When defect chalcopyrite Hg2SnSe4 [I-4] (temperature: 300) is calculated with HSE, the κL,c (300 K, BTE, HSE06) is 1.15 W/(m K).
We ran G0W0 from r2SCAN on LaTaON2 [#69] (start: r²SCAN) and found that its minimum over k of Ec(k) − Ev(k) in r2SCAN-based G0W0 is 1.63 eV and its smallest vertical gap minus band gap by single-shot GW on r2SCAN orbitals is 0.05 eV. Measurements on LaTaON2 (alloy, Imma) find a band gap of 2.0 eV (optical measurement).
We ran r²SCAN on the (110) surface of KC2O2N5 [P-1] and found that its specific surface energy is 0.2 J m⁻².
We ran r²SCAN on KNaNbOF5 [P4/nmm] and found that its shear elastic modulus is 13 GPa and its E is 35 GPa.
We ran DD-r2SCANH with spin-orbit coupling on RbInO [C2/m] and found that its excess of the smallest direct bandgap over the fundamental bandgap at the DD-r2SCANH level is 0.67 eV.
When Ag2Cu2O3 [#141] is calculated with HSE, the frequency of the highest optical mode at Γ calculated with the HSE06 hybrid functional, neglecting LO–TO splitting is 635 1/cm, the IR intensity of the strongest mode (HSE06) is 773 km/mol per formula unit, the volume-normalised total infrared band strength at the HSE06 level is 26.06 km/mol per Å³ and the strongest IR line intensity normalized to the sum of all IR intensities, calculated with HSE06 is 32 %.
When Sr3CaHf4O12 [Pm] is calculated with r²SCAN, the shear elastic modulus is 97 GPa and the E is 243 GPa.
When L-LiTa3O8 is calculated with HSE, the calculated VBM–CBM gap is 5.2 eV.
When Sc5ZrCo4 [P4/mmm] (double counting: fixed, bands: r2scan, kelvin: 600) is calculated with r2SCAN+DMFT at 600 K with a fixed double counting (remark: with mostly assumed scattering), the κel (DMFT, PM phase, T = 600 K) is 19.9 W/(m K).
When ZrTaC2 [R-3m] is calculated with r²SCAN, the enthalpy of formation is -0.9 eV atom⁻¹.
We ran GGA-PBEsol on ThGe2 [Cmmm] and found that its electron-phonon resistivity at 300 K along the direction of highest conductivity is 27.26 micro-ohm cm, its resistivity anisotropy ρ_max/ρ_min is 2.72, its ρph(77 K) from Ziman's resistivity formula is 7.81 micro-ohm cm, its temperature coefficient of resistivity (TCR) due to electron-phonon scattering at 300 K is 0.348 % per K, its Drude transport lifetime τtr at T = 300 K is 10.7 fs and its PBEsol plasma energy is 3.40 eV.
When LuPd3 [#221] is calculated with r²SCAN, the mass per unit volume is 12.36 g/cm3, the formation energy ΔEcp relative to the most competing phases is -156 meV/atom, the energy of cohesion is 5.08 eV atom⁻¹ and the DOS at the Fermi level is 0.50 per eV per atom.
When YAlCO [#166] is calculated with HSE, the calculated VBM–CBM gap is 1.3 eV.
We ran HSE on α-Sr2V2O7 [#2] and found that its static εr is 11.
We ran LDA on InAsS [#62] and found that its mass per unit volume is 5.39 g/cm3 and its formation energy ΔEcp relative to the most competing phases is 56 meV/atom.
When Ca2TiRuO6 [#14] is calculated with r2SCAN, with independent particles, the film extinction coefficient at 365 nm is 1.08 and the n_film(365 nm) is 2.32.
We ran r²SCAN on a (111)-oriented Si surface and found that its specific surface energy is 1.8 J m⁻². When it is measured, the surface energy is 1.24 J/m² (single crystal, (111) face, cleavage).
When the (211) surface of Li4CdIn3 [Im-3m] is calculated with r2SCAN+rVV10, the specific surface energy is 0.8 J m⁻².
We ran r²SCAN on MgZr2O5 [Cmcm] and found that its mass per unit volume is 4.42 g/cm3, its formation energy ΔEcp relative to the most competing phases is 54 meV/atom and its energy of cohesion is 6.91 eV atom⁻¹.
When molybdenite (MoS2) [#194] is calculated with HSE, the electron Fermi-surface complexity factor calculated with the HSE06 hybrid functional is 14.0, the HSE06 conduction-band effective mass in the light-mass direction is 0.46 m0, the HSE06 electron effective mass along the heaviest direction is 2.64 m0, the smallest HSE06 direct gap between the first and second conduction bands near the band edge is 0.00 eV, the assured electron Fermi-surface complexity factor Nv*K* at the HSE06 level is 6.2 and the assured electron density-of-states effective mass (HSE06) is 2.17 m0.
When CaFeO2 [P-421m] is calculated with r²SCAN, the highest longitudinal piezoelectric charge constant is 14.1 pC/N, the maximum longitudinal piezoelectric constant e33 is 0.83 C/m², the largest thin-film transverse piezoelectric coefficient e31,f is 1.19 C/m², the piezoelectric d coefficient for hydrostatic loading is 0.0 pC/N and the highest piezoelectric charge constant in shear is 31.6 pC/N.
We ran an optimally tuned hybrid (PBE-based, with a spin-orbit correction) on β-TaON and found that its calculated difference between the minimum direct gap and the fundamental gap with the optimally tuned hybrid functional is 0.21 eV.
When LaMoO4 [#15] is calculated with HSE, the calculated minimum direct band gap is 1.43 eV.
We ran r²SCAN on MgCoNi [Amm2] and found that its shear elastic modulus is 61 GPa and its E is 159 GPa.